First-principles data

| Compound | Symmetry | Theory | Result | measured |
|---|---|---|---|---|
| YInGa2O6 | No. 146 | GGA-PBEsol | Hill shear modulus 66.90 GPa; isotropic Young's modulus in the Voigt–Reuss–Hill (VRH) scheme 178.2 GPa; elastic stiffness constant C11 301.6 GPa; elastic stiffness constant C12 162.4 GPa; elastic stiffness constant C13 117.7 GPa | - |
| SrBrI | No. 156 | LDA | Hill shear modulus 7.72 GPa; isotropic Young's modulus in the Voigt–Reuss–Hill (VRH) scheme 20.20 GPa; elastic stiffness constant C11 33.96 GPa; elastic stiffness constant C12 11.36 GPa; elastic stiffness constant C13 12.58 GPa | - |
| GeSSe | No. 156 | PET-MAD-S 1.6+D3(BJ) (machine-learned potential) | Hill shear modulus 19.78 GPa; isotropic Young's modulus in the Voigt–Reuss–Hill (VRH) scheme 50.95 GPa; elastic stiffness constant C11 128.7 GPa; elastic stiffness constant C12 56.30 GPa; elastic stiffness constant C13 12.00 GPa; elastic stiffness constant C33 34.82 GPa | - |
| InGa2SbAs2 | No. 156 | optB88-vdW | Hill shear modulus 27.98 GPa; isotropic Young's modulus in the Voigt–Reuss–Hill (VRH) scheme 70.90 GPa; elastic stiffness constant C11 91.60 GPa; elastic stiffness constant C12 32.78 GPa; elastic stiffness constant C13 25.87 GPa; elastic stiffness constant C33 104.1 GPa | - |
| ReCoNiAl | P4mm | SevenNet-l3i5 (machine-learned potential) | Hill shear modulus 73.42 GPa; isotropic Young's modulus in the Voigt–Reuss–Hill (VRH) scheme 202.1 GPa; elastic stiffness constant C11 365.1 GPa; elastic stiffness constant C12 206.8 GPa; elastic stiffness constant C13 248.9 GPa; elastic stiffness constant C33 311.9 GPa | - |
| CuPt-ordered In0.5Ga0.5Sb | - | PBE+D3(BJ) | Hill shear modulus 23.34 GPa; isotropic Young's modulus in the Voigt–Reuss–Hill (VRH) scheme 59.54 GPa; elastic stiffness constant C11 78.12 GPa; elastic stiffness constant C12 28.70 GPa; elastic stiffness constant C13 24.33 GPa; elastic stiffness constant C33 87.06 GPa | - |
| ordered AlAs0.5P0.5 | No. 156 | PET-MAD-S 1.6 (machine-learned potential) | Hill shear modulus 43.95 GPa; isotropic Young's modulus in the Voigt–Reuss–Hill (VRH) scheme 110.2 GPa; elastic stiffness constant C11 139.5 GPa; elastic stiffness constant C12 50.35 GPa; elastic stiffness constant C13 32.30 GPa; elastic stiffness constant C33 160.8 GPa | - |
| In4AsN3 | No. 215 | GFN1-xTB (tight binding) | Hill shear modulus 15.73 GPa; isotropic Young's modulus in the Voigt–Reuss–Hill (VRH) scheme 43.90 GPa; elastic stiffness constant C11 92.80 GPa; elastic stiffness constant C12 58.35 GPa; elastic stiffness constant C44 14.81 GPa; Poisson's ratio from the Hill-averaged bulk and shear moduli 0.395 | - |
| InBAlAs3 | No. 8 | PET-OMat-S (machine-learned potential) | Hill shear modulus 41.78 GPa; isotropic Young's modulus in the Voigt–Reuss–Hill (VRH) scheme 104.8 GPa; Poisson's ratio from the Hill-averaged bulk and shear moduli 0.254; empirically predicted hardness HV 6.309 GPa; polycrystalline P-wave velocity 5.121 km/s; aggregate shear-wave velocity VS 2.941 km/s | - |
| Mn3CoNi8 | No. 47 | PET-OMat-S (machine-learned potential) | Hill shear modulus 88.29 GPa; isotropic Young's modulus in the Voigt–Reuss–Hill (VRH) scheme 226.1 GPa | - |
| BaMgGe | No. 216 | vdW-DF-cx | Hill shear modulus 9.18 GPa; isotropic Young's modulus in the Voigt–Reuss–Hill (VRH) scheme 25.27 GPa; elastic stiffness constant C11 72.08 GPa; elastic stiffness constant C12 14.78 GPa; elastic stiffness constant C44 3.21 GPa; Poisson's ratio from the Hill-averaged bulk and shear moduli 0.376 | - |
| HgZnSSe | R3m | Stillinger-Weber (force field) | Hill shear modulus 28.27 GPa; isotropic Young's modulus in the Voigt–Reuss–Hill (VRH) scheme 74.82 GPa; elastic stiffness constant C11 110.9 GPa; elastic stiffness constant C12 51.20 GPa; elastic stiffness constant C13 48.57 GPa; elastic stiffness constant C33 117.2 GPa | - |
| Hg3S2Se | P3m1 | Stillinger-Weber (force field) | Hill shear modulus 22.19 GPa; isotropic Young's modulus in the Voigt–Reuss–Hill (VRH) scheme 59.51 GPa; elastic stiffness constant C11 95.06 GPa; elastic stiffness constant C12 48.01 GPa; elastic stiffness constant C13 44.28 GPa; elastic stiffness constant C33 97.93 GPa | - |
| B1 lead telluride | - | LDA | Hill shear modulus 31.33 GPa; isotropic Young's modulus in the Voigt–Reuss–Hill (VRH) scheme 77.42 GPa; elastic stiffness constant C11 138.7 GPa; elastic stiffness constant C12 3.90 GPa; elastic stiffness constant C44 17.68 GPa | shear modulus 21.1 GPa (rock salt, ultrasonic sound velocity), Young's modulus 58 GPa, C11 108 GPa (303.2 K, measured by Houston et al.), C12 7.64 GPa (single crystal, 303.2 K), C44 13.4 GPa (at 303 K) |
| mercuric oxide (HgO) | No. 186 | MACE-MPA-0 (machine-learned potential) | Hill shear modulus 7.01 GPa; isotropic Young's modulus in the Voigt–Reuss–Hill (VRH) scheme 20.45 GPa; energy difference ΔE with respect to the zincblende phase -13.00 meV atom⁻¹; Poisson's ratio from the Hill-averaged bulk and shear moduli 0.458; polycrystalline P-wave velocity 3.075 km/s; aggregate shear-wave velocity VS 0.853 km/s | - |
| Sc3C2Cl | No. 164 | SevenNet-0 (machine-learned potential) | Hill shear modulus 65.58 GPa; isotropic Young's modulus in the Voigt–Reuss–Hill (VRH) scheme 165.5 GPa; elastic stiffness constant C11 236.6 GPa; elastic stiffness constant C12 83.76 GPa; elastic stiffness constant C13 55.55 GPa; elastic stiffness constant C33 190.8 GPa | - |